1. CdZn5STe5 (P3m1, no. 156): SevenNet-l3i5 (machine-learned potential) average volume per atom 29.2 A^3/atom
2. NbWMo2S8 (Imm2, no. 44), (010)-plane biaxial strain: +1.5%: PBE+D3(BJ) average volume per atom 18.0 A^3/atom
3. ordered Hf0.5Ti0.5O2 (Cm, no. 8): DFT-PBE average volume per atom 13.7 A^3/atom
4. ordered Na0.5Li0.5NbO3 (R3, no. 146): PET-MAD-S 1.6 (machine-learned potential) average volume per atom 11.4 A^3/atom
5. B2 AuZn (Pm-3m, no. 221), (001)-plane biaxial strain: -2.4%: SevenNet-0 (machine-learned potential) average volume per atom 16.4 A^3/atom [expt.: unstrained AuZn (Pm-3m): volume 15.48 Å³/atom (diffraction)]
6. Ga2CO (P3m1, no. 156): DFT-PBE average volume per atom 12.8 A^3/atom
7. ordered CsIn0.5Ga0.5Se2 (I-42m, no. 121): vdW-DF-cx average volume per atom 31.0 A^3/atom
8. MgZn3S4 (P3m1): r2SCAN+D3(BJ) average volume per atom 20.0 A^3/atom
9. Ag3Bi2AsS6 (P-3m1): PET-OMat-S (machine-learned potential) average volume per atom 21.5 A^3/atom
10. InGa2AlP4 (Cm): PET-OMAD-S (machine-learned potential) average volume per atom 21.4 A^3/atom
11. wurtzite aluminium antimonide, (0001)-plane biaxial strain: +2.4%: DFT-PBEsol average volume per atom 30.4 A^3/atom [expt.: unstrained AlSb (F-43m): volume 28.86 Å³/atom (diffraction)]
12. Cd3S2Te (P3m1), -3% biaxial strain in the (0001) plane: DFT-PBE average volume per atom 27.9 A^3/atom
13. HfWSe5 (Pmn2_1, no. 31), at 2.5 GPa: PET-OMat-S (machine-learned potential) average volume per atom 29.5 A^3/atom
14. Zr2TiN3 (P-3m1, no. 164): DFT-PBEsol average volume per atom 11.0 A^3/atom
15. MgNiTi2O6 (R3), at 7.5 GPa: DFT-PBEsol average volume per atom 9.6 A^3/atom
16. PtNiSi2 (Pmn2_1, no. 31), +2% axial strain in the [100] direction: PET-OMAD-S (machine-learned potential) average volume per atom 13.5 A^3/atom
17. α-zirconium (P6_3/mmc, no. 194): DFT-PBEsol average volume per atom 22.5 A^3/atom [expt.: volume 23.28 Å³/atom (diffraction)]
18. delta-molybdenum mononitride (P6_3mc, no. 186), (0001)-plane biaxial strain: -1.2%: DFT-PBE average volume per atom 10.0 A^3/atom [expt.: unstrained MoN (P63mc): volume 10.01 Å³/atom (diffraction)]
19. MgCu2-type LuAl2: DFT-r2SCAN average volume per atom 19.0 A^3/atom
20. Hf3CN2 (P6_322, no. 182), (0001)-plane biaxial strain: +1.6%: DFT-PBEsol average volume per atom 12.0 A^3/atom
21. chalcopyrite magnesium silicon arsenide: DFT (LDA) average volume per atom 22.9 A^3/atom
22. Mg4CuSe5 (I4/mmm): DFT-PBE average volume per atom 20.6 A^3/atom
23. Ni6In2BiSb (Pmm2, no. 25), (100)-plane biaxial strain: +1%: PET-OMat-S (machine-learned potential) average volume per atom 16.4 A^3/atom
24. ScFe6Ge6 (P6/mmm, no. 191), (0001)-layered antiferromagnetic order: DFT-PBE average volume per atom 13.8 A^3/atom [expt.: ScFe6Ge6 (P6/mmm): volume 13.66 Å³/atom (diffraction)]
25. LiAgFe2O4 (P2/m, no. 10): PET-OMat-S (machine-learned potential) average volume per atom 12.3 A^3/atom
26. cooperite (platinous sulfide): DFT-PBEsol average volume per atom 18.3 A^3/atom [expt.: volume 18.36 Å³/atom (diffraction)]
27. LuAgNi6O8 (R-3, no. 148): PBE+U average volume per atom 11.3 A^3/atom
28. cadmium indium selenide (I-42m, no. 121): PBEsol+D3(BJ) average volume per atom 26.5 A^3/atom
29. Ca2SnPbO6 (Fm-3m, no. 225): DFT-PBE average volume per atom 14.3 A^3/atom
30. Sb3InO4S2 (Amm2, no. 38), at 8 GPa: DFT-PBEsol average volume per atom 14.5 A^3/atom
31. CoAg (P-6m2, no. 187): DFT-PBEsol average volume per atom 13.8 A^3/atom
32. zinc-blende Sn0.5Ge0.5: DFT-PBE average volume per atom 30.5 A^3/atom